First-principles data

Q: What does r2SCAN give for ScAlIn2O6 [R3] (-1.2% biaxial strain in the (10-10) plane)?
A: The volume is 11.1 Å³ per atom.

Q: What does PBE give for GaAlPSb [No. 156]?
A: The volume is 25.1 Å³ per atom.

Task: estimate the PET-OMat-S (machine-learned potential) result for RuV2WO10 [No. 31].
Answer: volume 16.7 Å³ per atom

In the lab, CuInO2 (R-3m) shows a volume of 13.60 Å³/atom (diffraction).
Q: What does LDA give for 2H-CuInO2?
A: The volume is 13.2 Å³ per atom.

Task: estimate the PBEsol result for TiCrAlC [No. 156] (ordered, space group P3m1, 33% unlike pairs).
Answer: density of states within about 0.4 eV of the Fermi level 0.616 states/eV per atom and energy relative to the P63mc order 10.27 meV/atom

Task: estimate the PBEsol result for Ba2LaNbO6 [No. 12] (-3% biaxial (100) strain at constant perpendicular cell length).
Answer: mean electron effective mass 0.75 electron masses

In the lab, unstrained LaCrO3 (orthorhombic, Pnma) shows an optical gap of 3.4 eV (optical measurement).
Task: estimate the PBEsol result for LaCrO3 [R-3c] (+1.5% uniaxial strain along [0001], other dimensions held).
Answer: theoretical smallest direct gap 1.335 eV

Task: estimate the r2SCAN result for Cu2CdSnO4 [No. 164] ((11-20) in-plane biaxial strain of -0.8%).
Answer: strain normal to the (11-20) plane 0.945 %

Q: What does LDA give for NbSeTe [P3m1]?
A: The theoretical band gap is 0.00 eV.

Q: What does PBEsol give for YSc4InN6 [No. 38] (+2.4% biaxial (001) strain at constant perpendicular cell length)?
A: The theoretical band gap is 1.02 eV.

Task: estimate the PET-OMAD-S (machine-learned potential) result for ZrGe4SiN8 [No. 160].
Answer: elastic constant C44 99.32 GPa, Poisson's ratio (Hill average) 0.285, longitudinal speed of sound in a polycrystal 8.106 km/s, transverse speed of sound in a polycrystal 4.445 km/s and elastic Debye temperature 677.1 K

Task: estimate the PBE result for Cd3B2Sn3C2 [No. 187] ((0001) in-plane biaxial strain of -0.8%).
Answer: volume 18.2 Å³ per atom

Experimentally, unstrained BaPt5 (CaCu5 type, P6/mmm) has a density of 16.21 g/cm³ (X-ray density, X-ray powder diffraction). Experimentally, unstrained BaPt5 (P6/mmm) has a = 5.51, c = 4.34 Å (quoted from Pearson's handbooks).
Q: What does PBEsol give for BaPt5 [No. 191] ((11-20) in-plane biaxial strain of +1%)?
A: The lattice constant a is 5.560 Å, the lattice constant c is 4.340 Å, the density is 16.07 g/cm³, the mean distance to the nearest neighbour is 2.773 Å, the shortest distance from Ba to its first shell of neighbours is 3.180 Å and the longest distance from Ba to its first shell of neighbours is 3.527 Å.

Q: What does r2SCAN+D3(BJ) give for SnCuO2 [No. 99]?
A: The formation energy is -0.93 eV per atom.

Q: What does PBE give for SnGe7C4 [Cm]?
A: The density of states within about 0.4 eV of the Fermi level is 0.147 states/eV per atom.

Task: estimate the PBE result for ScPb2SbO6 [P4/mmm] (at 8 GPa).
Answer: lattice constant a 5.687 Å, lattice constant c 4.051 Å, density 8.580 g/cm³, mean distance to the nearest neighbour 2.149 Å, shortest distance from Sb to its first shell of neighbours 1.946 Å and longest distance from Sb to its first shell of neighbours 2.026 Å

Q: What does revTPSS give for Ti2Ta2NbVC6 [Amm2]?
A: The density of states within about 0.4 eV of the Fermi level is 0.383 states/eV per atom.

Q: What does r2SCAN give for Sr3PdCrO6 [No. 15]?
A: The net magnetic moment is 0.00 μB per atom.

Q: What does PET-OMAD-S+D3(BJ) (machine-learned potential) give for ordered InSe0.5S0.5 [No. 11]?
A: The bulk modulus is 50 GPa.

Task: estimate the HSE06 result for Be2AlN2Cl [No. 187].
Answer: theoretical band gap 2.07 eV

Q: What does WC give for BC8 Ge ((111) in-plane biaxial strain of -3%)?
A: The density of states within about 0.2 eV of the Fermi level is 0.215 states/eV per atom.

Task: estimate the r2SCAN+D4 result for SrMgO2 [No. 62].
Answer: mean electron effective mass 0.38 electron masses

Task: estimate the HSE06@PBE result for SnSiO4 [Pmma] (at 6 GPa).
Answer: theoretical band gap 4.54 eV

Task: estimate the r2SCAN result for SnGeSi2O8 [No. 71] (uniaxially strained by -2% along [100]).
Answer: volume 9.2 Å³ per atom